Calculated properties

## HfTi2Ga [P4/mmm]
PET-MAD-S 1.6 (machine-learned potential) results
energy of formation: -0.31 eV/atom

## AlB2-type MgB2 [P6/mmm], +1.5% shear strain between [1-100] and [11-20]
HSE06 hybrid DFT results
remark: without LO-TO splitting
top optical phonon: 734 cm-1

## NbCo2Pt [Fm-3m]
HSE06 hybrid DFT results
lowest optical phonon at the zone centre (negative if imaginary): 150.4 cm⁻¹

## delafossite silver indium oxide [R-3m], uniaxial [1-100] strain of -1.2%
rMS-RPBEl results
volume: 15.2 Å³/atom
experiment: unstrained AgInO2 (R-3m): volume = 14.63 Å³/atom (diffraction)

## La2CoRh2Ni [C2/m], uniaxial [010] strain of +1.6%
TM results
density of states within about 0.2 eV of the Fermi level: 0.768 states/eV per atom

## BaCrSO [P21/m]
DFT (PBEsol) results
theoretical band gap: 0.00 eV

## B3N2As [I-4m2], uniaxial [001] strain of -3.6%
PET-OMAD-S (machine-learned potential) results
energy relative to the unstrained cell: 13.70 meV/atom
uniaxial stress, positive in tension: -14.17 GPa

## Zr2S [P-3m1]
SevenNet-l3i5 (machine-learned potential) results
energy of formation: -1.12 eV/atom

## FrCsAgInCl6 [F-43m]
HISS results
remark: doubtful: it includes the strain energy of another functional's geometry
energy of mixing from Fr2AgInCl6 and Cs2AgInCl6 in the Fm-3m structure: 0.126 meV/atom

## MgCd3O4 [P-43m]
HSE06 hybrid DFT results
remark: doubtful: it includes the strain energy of another functional's geometry
energy of formation: -1.44 eV/atom

## Pt [Fm-3m], +2% uniaxial strain along [111]
MEAM (force field) results
energy relative to the unstrained cell: 3.771 meV/atom
uniaxial stress, positive in tension: 3.950 GPa

## NbNi2Sn [Fm-3m]
HSE06 hybrid DFT results
energy of formation: -0.29 eV/atom

## Ti4NbC4 [I4/m]
MACE-MPA-0 (machine-learned potential) results
elastic constant C44: 135.7 GPa
Poisson's ratio (Hill average): 0.237
longitudinal speed of sound in a polycrystal: 9.082 km/s
transverse speed of sound in a polycrystal: 5.334 km/s
elastic Debye temperature: 780.9 K

## V6B3C [Amm2]
MACE-MPA-0 (machine-learned potential) results
bulk modulus: 294 GPa

## MoAgGa2 [P4/mmm]
PET-OMAD-S (machine-learned potential) results
lowest optical phonon at the zone centre (negative if imaginary): 119.8 cm⁻¹

## Si4GeSn3 [Pmm2], at 1 GPa
PET-OMAD-S (machine-learned potential) results
lowest optical phonon at the zone centre (negative if imaginary): 52.55 cm⁻¹

## LaIr2B2N [I4/mmm]
DFT-LDA results
energy of formation: -1.08 eV/atom

## Ga6N2P3As [P3m1]
r²SCAN+rVV10+SOC results
theoretical band gap: 0.00 eV

## zircon-type lutetium orthovanadate
r²SCAN+D3(BJ)-ATM+SOC results
volume: 12.7 Å³/atom
experiment: volume = 12.80 Å³/atom (298 K, diffraction)

## Ni2AuZn [C2/m]
HISS results
remark: doubtful
volume: 13.8 Å³/atom

## Hg4Zn2SeTe5 [Cm]
HSE06 hybrid DFT results
mean electron mass: 0.04 m_e

## Ga5P3As2 [Imm2]
GFN1-xTB (tight binding) results
shear modulus (Hill average): 35.01 GPa
Young's modulus (Hill average): 88.82 GPa
Poisson's ratio (Hill average): 0.269
Vickers hardness (empirical estimate): 5.286 GPa
longitudinal speed of sound in a polycrystal: 5.097 km/s
transverse speed of sound in a polycrystal: 2.867 km/s

## Hf3SSe5 [P3m1]
TM results
theoretical band gap: 0.57 eV

## AgCuHgSiS4 [I-4]
r²SCAN+SOC results
energy of formation: -0.48 eV/atom

## Mg2CdZn2Te5 [I-4m2]
PET-OMAD-S (machine-learned potential) results
bulk modulus: 40 GPa

## Hf2GaSb3 [P-4m2]
AM05 results
remark: doubtful: it includes the strain energy of another functional's geometry
energy of formation: -0.51 eV/atom

## Al2TeSe4 [I4/m]
r2SCAN meta-GGA results
mean electron mass: 0.72 m_e

## Ge5Si [I-4m2], +1.6% equibiaxial strain in (001), other strain components zero
HSE06 hybrid DFT results
theoretical band gap: 0.84 eV

## ScInN2 [Pmm2]
DFT (PBEsol) results
volume: 11.9 Å³/atom

## Mg2ZnN2 [C2/m]
DD-r²SCANH results
theoretical band gap: 2.22 eV

## GaAlN2 [I-42d]
PBEsol+D3(BJ) results
remark: doubtful: it includes the strain energy of another functional's geometry
energy relative to the P-4m2 structure: -5.12 meV/atom

## rock-salt scandium arsenide [Fm-3m]
DFT (PBEsol) results
Poisson's ratio (Hill average): 0.247
longitudinal speed of sound in a polycrystal: 5.784 km/s
transverse speed of sound in a polycrystal: 3.353 km/s
elastic Debye temperature: 409.0 K